First-principles data

| formula | space group | system | functional | remark | result | measured |
|---|---|---|---|---|---|---|
| RuCu₃Al₆ | #156 | Cuᵢ⁰, 40-atom host supercell, chemical potentials taken from the elemental phases | r²SCAN+rVV10+SOC | doubtful: it includes the strain energy of another functional's geometry | formation energy E_f -0.46 eV | - |
| V6WGe | Pm-3 | neutral Ge-on-V antisite, 32-atom cell | optPBE-vdW | - | density of states within about 0.4 eV of the Fermi energy 0.969 states/eV per atom | - |
| Pt₂Ni | #139 | - | rVV10 | - | density of states within about 0.2 eV of the Fermi energy 1.363 states/eV per atom; Fermi-surface average of vF 3.600 10⁵ m/s; spin polarization around the Fermi energy -45.17 %; largest on-site spin moment 0.867 μB; orbital moment m_orb of the most strongly magnetic element 0.011 μB | - |
| V₂OH₂F₂ | #15 | - | r2SCAN | - | Debye temperature ΘD from the average sound velocity 515.9 K | - |
| LiNbWO₆ | #113 | - | PBEsol | - | calculated widest DOS gap near the Fermi level EF 2.450 eV; calculated HOMO-LUMO gap 2.450 eV | - |
| AgBS₂ (001) surface | #4 | 14.2 Å thick film | PBEsol | - | surface energy 0.33 J/m^2 | - |
| Y2Hf3Zn2 | R3m | Al substituting for Zn (next to 4 Hf, 4 Y and 3 Zn), 1 in 8 | r2SCAN | - | density of states within about 0.4 eV of the Fermi energy 0.660 states/eV per atom | - |
| Sn2GeSi | P21/m | - | PBEsol | - | lowest optical-branch frequency at the BZ center (negative for an imaginary mode) 41.77 cm-1 | - |
| ceria (CeO₂) | - | Pr_Ce, 1-in-16 replacement | BEEF-vdW | - | substitution energy E_sub 1.02 eV | - |
| Ca₂V₂O₇ | #12 | - | PBEsol | - | calculated electronic band gap 3.19 eV | Ca2V2O7 (P-1): band gap = 2.67 eV (powder, UV-visible absorption edge) |
| BaV2O6 | C2/m | (010) surface, 3.7 Å film | r2SCAN | - | CBM depth below vacuum 4.11 eV | - |
| Fe₃PtAl₄ | #123 | - | PBEsol+DMFT | - | largest long-lived d-shell local moment in the paramagnetic state 0.491 μB; maximum equal-time d-shell moment 1.702 μB | - |